wurtzite MgSe, biaxially strained by +3.6% in the (11-20) plane
functional: DD-r²SCANH
calculated direct band gap: 4.084 eV
experiment: unstrained MgSe (zincblende, F-43m): band gap = 4.0 eV

Ba2AsP7 (space group P1)
functional: evGW0@r²SCAN
calculated direct band gap: 1.598 eV

InAl2NP2 (space group I-4m2), uniaxial ε_[001] = -4.5%, ε⊥ = 0
functional: HSE06 hybrid DFT
calculated direct band gap: 1.406 eV

gallium aluminum phosphide GaAl2P3 (space group Imm2)
functional: RS-DDH
calculated direct band gap: 2.590 eV

indium tin fluoride InSnF5 (space group Immm), biaxially strained by -0.75% in the (001) plane
functional: r²SCAN+SOC
calculated direct band gap: 3.253 eV

Sc7InO12 (space group Pm)
functional: r²SCAN0
calculated direct band gap: 5.396 eV

Al4N3P (space group P-43m), biaxially strained by +1.5% in the (001) plane
functional: N12-SX
calculated direct band gap: 0.602 eV

Mg2CuGaS4 (space group I-42m)
functional: DSH
calculated direct band gap: 3.776 eV

ScGaAl2N4 (space group Pm)
functional: DD-RSH-CAM
calculated direct band gap: 4.806 eV

InAlPSb (space group Pmm2), under 6 GPa
functional: DFT (PBEsol)
calculated direct band gap: 0.460 eV

lithium magnesium vanadium oxide LiMgVO4 (space group Cmcm)
functional: HSE06 hybrid DFT
calculated direct band gap: 5.169 eV
experiment: band gap = 3.43 eV (powder, UV-Vis diffuse reflectance)

half-Heusler TiPtGe
functional: DSH+SOC
calculated direct band gap: 2.332 eV

SrAu2O4 (space group I41/a), on the lattice of BaAu2O4
functional: HISS+SOC
calculated direct band gap: 3.961 eV

indium gallium selenide In3GaSe4 (space group Cmcm)
functional: optB86b-vdW
calculated direct band gap: 0.536 eV

tantalum iridium silicide TaIrSi (space group F-43m)
functional: HSE06 hybrid DFT
calculated direct band gap: 2.272 eV
hole conductivity effective mass (directional harmonic mean): 0.638 m0
G_VRH: 101.6 GPa
E_VRH: 266.8 GPa
elastic modulus C11: 337.5 GPa
elastic modulus C12: 187.2 GPa

sodium silver sulfide NaAgS (space group P4/nmm)
functional: DFT (PBEsol)
calculated direct band gap: 0.236 eV

magnesium mercury zinc selenide MgHgZn2Se4 (space group P3m1)
functional: AM05
calculated direct band gap: 0.458 eV

YSc2InN4 (space group Pmm2), +1% biaxial strain in the (010) plane
functional: DFT (PBEsol)
calculated direct band gap: 0.623 eV

Li3MoO3F3 (space group R3), biaxially strained by -2% in the (0001) plane
functional: DFT (PBEsol)
calculated direct band gap: 4.206 eV

Ga5P4As (space group I-4m2)
functional: DD-r²SCANH
calculated direct band gap: 2.270 eV
experiment: GaP0.8As0.2 (alloy, F-43m): smallest direct gap = 2.44 eV (polycrystal, 1e+17 carriers per cm³, 300 K, electroreflectance)

cadmium aluminum sulfide CdAl2S4 (space group P-42m), in the MgAl2S4 lattice
functional: LDA (VWN)
calculated direct band gap: 2.429 eV
experiment: unstrained CdAl2S4 (I-4): band gap = 3.82 eV (single crystal, 295 K, transmittance and reflectance)

VPtGa (space group F-43m)
functional: TPSSh
calculated direct band gap: 0.942 eV

NiAs-type MgS
functional: r²SCAN0
calculated direct band gap: 5.931 eV

strontium calcium mercury phosphide SrCaHgP2 (space group Cmc2_1)
functional: r²SCAN+D3(BJ)
calculated direct band gap: 0.844 eV

cubic CdSe (space group F-43m), biaxially strained by -1.5% in the (111) plane
functional: HSE06 hybrid DFT
calculated direct band gap: 1.493 eV
experiment: unstrained CdSe (sphalerite, F-43m): band gap = 1.7 eV (300 K, direct)

Zn6S2TeSe3 (space group P1), ε_[001] = +1.5%, uniaxial
functional: HSE06 hybrid DFT
calculated direct band gap: 2.395 eV

zinc nitride ZnN6 (space group C2)
functional: DFT-LDA
calculated direct band gap: 3.569 eV

Tl2Ga2S3Te (space group P3m1), under 0.5 GPa
functional: evGW0@r²SCAN
calculated direct band gap: 0.719 eV

ScGa3O6 (space group P-6m2)
functional: DFT (PBEsol)
calculated direct band gap: 2.053 eV

InAlP2 (space group P3m1)
functional: GW (G₀W₀@r²SCAN)
calculated direct band gap: 2.543 eV
experiment: In0.5Al0.5P (zincblende random alloy, F-43m): smallest direct gap = 2.6 eV (film, low-temperature optical absorption)

lithium sulfide LiS (space group P-6m2)
functional: HSE06 hybrid DFT
calculated direct band gap: 2.215 eV

magnesium arsenide MgAs2 (space group I4_122)
functional: DD-RSH-CAM
calculated direct band gap: 1.445 eV